Computed values

According to EAM (force field), B2 MgAu (Pm-3m) (-2.4% uniaxial strain along [001]) has a volume of 19.1 Å³ per atom. When unstrained MgAu (Pm-3m) is measured, the volume is 17.31 Å³/atom (diffraction).
According to GGA-PBEsol, ScAlN2 (P3m1) has a bulk modulus of 162 GPa.
At the Stillinger-Weber (force field) level, CdTe (-1.2% biaxial strain parallel to (001)) shows a volume of 33.6 Å³ per atom. Experiment gives unstrained CdTe (F-43m) a volume of 34.01 Å³/atom (diffraction).
According to PBE0, Ga2AlAs3 (I-4m2) (+2.25% uniaxial strain along [100]) has a calculated band gap of 2.08 eV.
At the GGA-PBEsol level, HfTa2C3 (P-3m1) shows a density of states within about 0.2 eV of the Fermi level of 0.268 states/eV per atom, a shear modulus (Hill average) of 226.5 GPa, a Young's modulus (Hill average) of 547.1 GPa, an elastic constant C11 of 599.7 GPa, an elastic constant C12 of 147.6 GPa and an elastic constant C13 of 187.8 GPa.
At the DFT-LDA level, GaAlP₂ (P4̄m2) shows a hole mass (harmonic mean over directions) of 0.263 m_e.
At the PW91 level, antifluorite Mg₂Si (+1.5% axial strain in the [001] direction) shows an energy relative to the unstrained cell of 1.617 meV/atom and a uniaxial stress, positive in tension of 1.611 GPa.
According to GGA-PBE, Pb₂STe (R3̄m) has a volume of 31.2 Å³ per atom.
According to WC+SOC, LaSnPb2 (P4/mmm) has a calculated band gap of 0.00 eV.
According to HSE06@PBE, cubic BaF₂ (ε = +3% along [110], all other strain components zero) has a calculated smallest direct gap of 8.820 eV. Experiment gives unstrained BaF2 (fluorite, Fm-3m) a smallest direct gap of 11.0 eV (single crystal, Γ15-Γ1 interband transition, above exciton peak, reflection spectra).
At the GGA-PBEsol level, fcc La (+2% biaxial strain parallel to (001)) shows a resistivity times mean free path, ρλ (in the basal plane) of 7.138 10⁻¹⁶ Ω m², a resistivity times mean free path, ρλ (along c) of 7.262 10⁻¹⁶ Ω m² and a mean in-plane stress, positive in tension of 1.003 GPa.
According to TASK, zinc-blende ZnSe (F-43m) (-2% biaxial strain in the (001) plane) has a calculated smallest direct gap of 2.939 eV. In the lab, unstrained ZnSe (F-43m) shows a band gap of 2.69 eV.
According to GGA-PBEsol, rock-salt BaS (Fm-3m) (+1% biaxial strain in the (001) plane, other dimensions held) (remark: doubtful) has a mean electron mass of 0.43 electron masses.
At the DFT-LDA level, half-Heusler YNiBi shows a volume of 21.1 Å³ per atom.
According to HSE, BeO (P42/mnm) has a calculated smallest direct gap of 9.142 eV. Measurements on BeO (wurtzite, P63mc) find a band gap of 10.6 eV.
At the DFT-LDA level, ceria (CeO₂) (Fm3̄m) ((001) plane strained biaxially by +2.25%, remaining dimensions unchanged) (remark: doubtful) shows a mean electron mass of 3.56 electron masses.
At the rev-vdW-DF2 level, rock-salt TiC (Fm3̄m) ((001) plane strained biaxially by +2.4%, remaining dimensions unchanged) shows a density of states within about 0.2 eV of the Fermi level of 0.155 states/eV per atom, a mean Fermi velocity of 5.547 10⁵ m/s, a Drude plasma energy (mean over directions) of 3.451 eV, a Drude plasma energy (in the basal plane) of 3.473 eV, a Drude plasma energy (along c) of 3.407 eV and a resistivity times mean free path, ρλ (mean over directions) of 24.88 10⁻¹⁶ Ω m².
At the PBE+SOC level, HfTi3N2 (Amm2) shows a density of states within about 0.2 eV of the Fermi level of 0.464 states/eV per atom.
According to GGA-PBEsol, cooperite (PtS) (-2.25% axial strain in the [001] direction) has a volume of 18.3 Å³ per atom. In experiments on unstrained PtS (P42/mmc), the volume is 18.36 Å³/atom (diffraction).
According to GGA-PBE, TaWCo6 (P-6m2) has an energy of formation of -0.16 eV per atom.
At the MACE-MPA-0 (machine-learned potential) level, RuMo (R-3m) (on the lattice of RuRh) (remark: without LO-TO splitting) shows a top optical phonon of 168 cm⁻¹.
At the GGA-PBEsol level, InAlN2 (R-3m) (+2.25% shear strain between [1-100] and [0001]) shows a mean distance to the nearest neighbour of 2.119 Å, a shortest distance from N to its first shell of neighbours of 2.075 Å and a longest distance from N to its first shell of neighbours of 2.299 Å.
According to WC, WRhCo₂ (P4/mmm) has a density of states within about 0.2 eV of the Fermi level of 0.761 states/eV per atom, a mean Fermi velocity of 2.718 10⁵ m/s, a spin polarisation near the Fermi level of -2.38 % and a largest spin moment on one atom of 0.223 μB.
At the DFT-LDA level, calcite-type MgCO₃ (+0.8% biaxial strain parallel to (101̄0)) shows an energy relative to the unstrained cell of 0.834 meV/atom and a mean in-plane stress, positive in tension of 1.803 GPa.